Simulation summary

| Crystal | Symmetry | System | Functional | Remark | Result | experiment |
|---|---|---|---|---|---|---|
| shandite Co3InSnS2 | - | neutral Co-on-In antisite, cell size N_atoms = 28 | DFT-PBEsol | - | total magnetization of the cell 4.001 μ_B; maximum atom-resolved spin moment 2.253 μ_B | - |
| TiSiC2 | No. 160 | - | DFT-PBEsol | - | lowest zone-centre optic mode frequency (negative when imaginary) 163.6 cm^-1 | - |
| MgTaReZn | F-43m | V substituting for Re, 1 in 8 | DFT-PBEsol | - | substitutional energy 1.10 eV | - |
| ordered Zn0.75Cd0.25Cl2 | No. 166 | - | HSE06@PBE | - | calculated energy gap 5.35 eV | - |
| willemite-II Si3N4 | - | neutral Si vacancy, 28-atom supercell, N-rich conditions | DFT-PBEsol | - | ΔEf 8.07 eV | - |
| beta-Sn3N4 | - | - | PET-OMat-S (machine-learned potential) | - | lowest zone-centre optic mode frequency (negative when imaginary) -148.8 cm^-1 | - |
| TaNiAl2 | I-4m2 | - | DFT (LDA) | - | second-order elastic constant C13 131.8 GPa; second-order elastic constant C33 230.2 GPa; second-order elastic constant C44 57.55 GPa | - |
| ordered NbAs0.5P0.5 | No. 44 | (010) surface, film thickness 3.4 Å | DFT-PBEsol | - | EA 4.87 eV | - |
| γ-MoC | No. 187 | - | DFT-r2SCAN | - | density of states within about 0.2 eV of the Fermi energy 0.196 states/eV per atom; average Fermi velocity 5.790 10⁵ m/s | - |
| WMo3S8 | Pmm2 | Bi substituting for Mo (site 2 of 3), 1 in 6 | optB88-vdW | - | substitutional energy 6.36 eV | - |
| MoO3-II | P21/m | N substituting for O (2-fold site), 8.33% N | HSE06@PBE | doubtful | calculated width of the largest electronic gap close to EF 1.710 eV | undoped MoO3 (Pnma): optical gap = 3.0 eV (optical absorption) |
| ordered Sr0.25Ca0.75O | No. 166 | - | rigid-ion Morse (force field) | - | second-order elastic constant C44 79.56 GPa | - |
| Ti2CuAl | No. 47 | (110) surface, film thickness 6.9 Å | DFT-PBEsol | - | γ_surf 1.92 J m-2 | - |
| orthorhombic PtSi | Pnma | (001) surface, 6.0 Å film | SevenNet-l3i5 (machine-learned potential) | - | γ_surf 1.25 J m-2 | - |
| Co3Ni2Si10 | No. 12 | neutral Si vacancy (site 1 of 5), 45-atom host supercell, chemical potentials taken from the elemental phases | DFT-r2SCAN | - | ΔEf 2.43 eV | - |
| wurtzite InN | P63mc | (11-20) surface, 10.6 Å film | DFT-r2SCAN | doubtful: it includes the strain energy of another functional's geometry | γ_surf 1.54 J m-2 | - |
| MgTiCo6C2 | P4/mmm | neutral Ti-on-Mg antisite, 40-atom cell | DFT-PBEsol | - | density of states within about 0.4 eV of the Fermi energy 0.610 states/eV per atom | - |
| InAlO3 | No. 160 | neutral In vacancy, 35-atom host supercell, chemical potentials taken from the elemental phases | PET-OMat-S (machine-learned potential) | - | ΔEf 7.47 eV | - |
| cattierite (CoS2) | - | - | DFT-PBEsol | - | atomic volume 13.1 Å3/atom | volume = 14.16 Å³/atom (295 K, diffraction) |
| Ti8C5 | R-3m | O substituting for C (site 2 of 3), 1 in 20 | DFT-r2SCAN | - | substitutional energy -4.01 eV | - |
| C | Fd-3m | (111) surface, 10.3 Å film, hydrogen-capped | RPBE | - | ionization energy 3.49 eV | - |
| InVC2 | No. 156 | neutral Li interstitial, cell size N_atoms = 36 | DFT-r2SCAN | doubtful: the moment doesn't fit the electron count, so bands are partly filled on this k-mesh | calculated width of the largest electronic gap close to EF 0.410 eV; calculated occupied-unoccupied gap 0.000 eV | - |
| Al | No. 166 | - | DFT-PBEsol | - | atomic volume 23.2 Å3/atom | Al (Fm-3m): volume = 16.60 Å³/atom (diffraction) |
| CdZn2S2Se | I-4m2 | (100) surface, 5.9 Å film | PBEsol+D3(BJ) | - | EA 3.92 eV | - |
| Ge3H | - | sheet, with F for the outermost H | DFT-r2SCAN | - | EA 7.20 eV | - |
| Bi5SbTe9 | No. 8 | - | PBE+D3(BJ) | - | average interlayer distance d 10.07 angstrom | - |
| ordered PbZr0.5Ti0.5O3 | No. 25 | - | DFT-PBEsol | - | lattice constant a 4.008 angstrom; lattice constant b 7.934 angstrom; c-axis length 4.274 angstrom | - |
| MoSSe | P63mc | sheet, 2 layers | DFT (LDA) | - | cleavage energy Ecl 0.26 J m-2 | - |
| GaAlP2 | P3m1 | neutral Ga vacancy (site 2 of 3), 36-atom cell, from the pure elements | DFT (LDA) | doubtful | ΔEf 4.45 eV | - |
| Al4P3Sb | Amm2 | - | DFT-PBEsol | - | atomic volume 22.5 Å3/atom | - |
| BaSrO2 | P4/mmm | (110) surface, 8.0 Å film | revPBE | doubtful | calculated direct gap Eg,dir 2.704 eV | - |
| ordered Si0.5Ge0.5C2N4 | No. 215 | - | PET-OMAD-S (machine-learned potential) | - | E_form -0.02 eV atom⁻¹ | - |